DFT results

When Cd2SeTe (Pmc2_1, #26) is calculated with r²SCAN, the volume per atom is 32.0 Å3/atom.
We ran HSE06 on the Ag-Cu-Al compound Ag2CuAl (Imm2, #44) (using the Ag2CuIn cell parameters) and found that its density of electronic states g(E) within roughly 0.2 eV on either side of the Fermi level is 0.272 states/eV per atom and its Fermi-surface average of vF is 13.00 10⁵ m/s.
When Ga2SSe2 (Cm) is calculated with HSEsol, the calculated Eg is 1.48 eV.
We ran TASK on zircon-type DyVO4 and found that its highest spin magnetic moment among all atomic sites is 4.825 μ_B. Experimentally, it has an ordered moment of 9 μB (for Dy, 1.85 K).
We ran HSE06 on GaAlAsSb (P3m1, #156) (under biaxial strain of -3.6% in the (0001) plane, other dimensions fixed) and found that its calculated Eg is 0.84 eV.
When ZnSnAs2 (zinc tin arsenide) (I-42d, #122) (using the ZnSnP2 cell parameters) is calculated with mBJ, the calculated Eg^dir is 1.278 eV. In the lab, unstrained ZnSnAs2 (I-42d) shows a band gap of 0.75 eV.
When Ga3AlN4 (gallium aluminum nitride) (I-42m, #121) (uniaxial [001] strain of -1.5%) is calculated with r²SCAN, the volume per atom is 11.1 Å3/atom.
We ran PBEsol on the Ta-Ni-Co compound Ta4NiCo (I422, #97) (uniaxial [001] strain of +1%) and found that its lowest zone-center optical phonon frequency (negative if imaginary) is 70.23 cm-1.
When Cu is calculated with LDA, the density of electronic states g(E) within roughly 0.2 eV on either side of the Fermi level is 0.276 states/eV per atom, the Fermi-surface average of vF is 11.55 10⁵ m/s, the orientationally averaged unscreened plasma frequency is 9.511 eV and the directionally averaged resistivity–mean free path product is 6.325 10⁻¹⁶ Ω m². Experiment gives it a plasma energy of 9.3 eV (bulk, Drude parameter).
When LuGaB2O6 (R-3, #148) is calculated with PET-OMAD-S (machine-learned potential), the C44 is 61.67 GPa, the isotropic Poisson ratio (VRH) is 0.299, the polycrystalline P-wave velocity is 6.313 km s⁻¹, the vt (polycrystal) is 3.383 km s⁻¹ and the ΘD (elastic) is 521.8 K.
When Mn2CoSn (F-43m) (+2% biaxial strain in the (111) plane, other dimensions held) is calculated with r²SCAN (remark: doubtful: the run may have ended in a false, metastable or unconverged electronic or spin state), the spin polarisation in the vicinity of the Fermi level is 90.12 % and the highest spin magnetic moment among all atomic sites is 3.946 μ_B.
We ran revTPSS on PbMgSnSe3 (lead magnesium tin selenide) (Imm2, #44) and found that its electron band mass is 0.19 m_0.
When InGaAsP (P-4m2, #115) is calculated with HISS, the calculated Eg is 1.67 eV.
We ran HSE06 on delafossite YCuO2 (R-3m) (+1% uniaxial strain along [11-20]) and found that its calculated Eg^dir is 4.000 eV.
When TaNbN (tantalum niobium nitride) (P4/nmm, #129) is calculated with r²SCAN, the volume per atom is 13.1 Å3/atom.
When Ca3ZnO4 (calcium zinc oxide) (Cmmm, #65) is calculated with r2SCAN+D3(BJ)-ATM, the calculated Eg is 3.74 eV.
We ran r2SCAN+SOC on the Mo-Pt compound MoPt8 (I4/mmm, #139) and found that its formation energy is -0.17 eV per atom.
We ran optB88-vdW on Y10PN (P2/m, #10) and found that its density of electronic states g(E) within roughly 0.4 eV on either side of the Fermi level is 1.208 states/eV per atom.
When Nb3CrC4 (Pm-3m) (+2% biaxial strain in the (001) plane) is calculated with MS1, the volume per atom is 11.2 Å3/atom.
We ran r2SCAN+D3(BJ)-ATM on HfTi2SiC4 (P3m1, #156) (under biaxial strain of +1.6% in the (0001) plane, other dimensions fixed) and found that its strain energy is 8.213 meV/atom and its mean biaxial stress (tension positive) is 6.163 GPa.
We ran PBEsol on TiNi2 (Cmcm) and found that its volume per atom is 11.9 Å3/atom.
When MgCdTe2 (R3m) is calculated with r²SCAN, the cell parameter a is 4.607 Å, the lattice parameter c is 22.50 Å, the theoretical density is 4.720 g/cm3 and the avg. NN distance rNN is 2.808 Å.
We ran r2SCAN+D3(BJ) on TeS2 (P-3m1, #164) (+3% isotropic strain within the (0001) plane) and found that its volume per atom is 25.1 Å3/atom.
We ran PET-OMAD-S (machine-learned potential) on Ga6P4AsSb (P3m1, #156) and found that its formation energy is -0.30 eV per atom.
When V2GeN (P6_3/mmc, #194) is calculated with HSE06, the B0 is 196 GPa.
We ran r²SCAN on the Rh-Cu-Zn compound RhCu2Zn3 (P4/mmm, #123) and found that its (ρλ)_c is 10.26 10⁻¹⁶ Ω m².
We ran HISS on Fe4TiSi3 (iron titanium silicide) (P4/mmm, #123) and found that its B0 is 300 GPa.
When SnGe2SiO8 (P2/m) is calculated with HSE06, the formation energy is -1.88 eV per atom.
When TlSrSCl (R3m, #160) (using the KSrSCl cell parameters) is calculated with TASK, the calculated Eg^dir is 4.164 eV.
When BiSbSeTe2 (P2/m, #10) (uniaxial [010] strain of +1.5%) is calculated with r2SCAN+D3(BJ), the cell parameter a is 7.346 Å, the length of lattice vector b is 4.310 Å, the lattice parameter c is 10.43 Å, the theoretical density is 6.868 g/cm3, the avg. NN distance rNN is 3.002 Å and the shortest Bi–X distance (X in the first shell) is 3.046 Å.
We ran PET-OMAD-S+D3(BJ) (machine-learned potential) on InSb3STe2Se3 (Cm, #8) and found that its Voigt–Reuss–Hill shear modulus is 20.82 GPa, its Young's modulus (Voigt–Reuss–Hill average) is 55.00 GPa, its largest normal-mode wavenumber at the simulation cell's Brillouin-zone center is 200.3 cm-1, its formation energy referenced to the Cm phases of InSb3STe5 and InSb3SSe5 is -4.862 meV/atom and its isotropic Poisson ratio (VRH) is 0.321.
We ran LDA on PtS (P42/mmc) (-0.8% biaxial strain in the (110) plane) and found that its calculated Eg^dir is 0.434 eV. When unstrained PtS (P42/mmc) is measured, the optical gap is 0.8 eV (298 K).